1. trigonal lithium chromium sulfide (LiCrS2) (space group No. 164): r2SCAN volume 15.7 Å³ per atom [measured: volume = 15.57 Å³/atom (diffraction)]